Simulation summary

| Formula | Symmetry | experimental value | Theory | Remark | top zone-centre optical mode [cm⁻¹] |
|---|---|---|---|---|---|
| Zn3In2S6 | P2/m | - | r2SCAN | without LO-TO splitting | 375 |
| HgZn(SCN)4 | I-4 | highest zone-centre phonon 2158 cm⁻¹ (powder, FTIR absorption) | r2SCAN | without LO-TO splitting | 2220 |
| TlPb2BiTe4 | Cmmm | - | r2SCAN+rVV10 | without LO-TO splitting | 110 |
| NbO2I | P4mm | - | r2SCAN+rVV10 | without LO-TO splitting | 483 |
| NaAlS2 (sodium aluminum sulfide) | I4/mcm | - | PBEsol | without LO-TO splitting | 488 |
| Cs2NaAlP2 (cesium sodium aluminum phosphide) | Ibam | - | r2SCAN | without LO-TO splitting | 371 |
| BaMg2F6 | Fm-3m | - | r2SCAN+rVV10 | without LO-TO splitting | 519 |
| ZrSn2S6 (zirconium tin sulfide) | C2/m | - | r2SCAN+rVV10 | without LO-TO splitting | 340 |
| BeMoO4 | I-4 | - | r2SCAN | without LO-TO splitting | 1052 |
| K2Zr3OF12 | R-3m | - | r2SCAN | without LO-TO splitting | 667 |
| NaBiTe2 (sodium bismuth telluride) | R-3m | - | r2SCAN+rVV10 | without LO-TO splitting | 148 |
| silver bromide | P63/mmc | AgBr (Fm-3m): highest zone-centre phonon 79 cm⁻¹ (290 K, far-infrared reflection) | r2SCAN | without LO-TO splitting | 128 |
| strontium pyroniobate | P21 | Sr2Nb2O7 (Cmc21): highest zone-centre phonon 864.9 cm⁻¹ (300 K, Raman scattering) | r2SCAN | without LO-TO splitting | 870 |
| Rb2LiYF6 | Fm-3m | - | r2SCAN | without LO-TO splitting | 487 |
| LiBaTeF | P4/nmm | - | r2SCAN+rVV10 | without LO-TO splitting | 372 |
| SmBiV2O8 | I-4m2 | - | PBEsol | without LO-TO splitting | 877 |
| In(CN2)F | Pmmm | - | HSE06 | without LO-TO splitting | 2126 |
| LaB2N3 | Cmc21 | - | r2SCAN | without LO-TO splitting | 1174 |
| LiZn4P3 (lithium zinc phosphide) | R3m | - | r2SCAN+rVV10 | without LO-TO splitting | 357 |
| scheelite-type sodium pertechnetate | - | - | r2SCAN | without LO-TO splitting | 942 |
| BaMgScF7 (barium magnesium scandium fluoride) | Amm2 | - | r2SCAN | without LO-TO splitting | 552 |
| lithium tetrafluoroborate | P3121 | - | r2SCAN | without LO-TO splitting | 1145 |
| CsLuO2 (cesium lutetium oxide) | I-42d | - | r2SCAN | without LO-TO splitting | 712 |
| CsNbWO6 (cesium niobium tungsten oxide) | Ima2 | - | r2SCAN | without LO-TO splitting | 965 |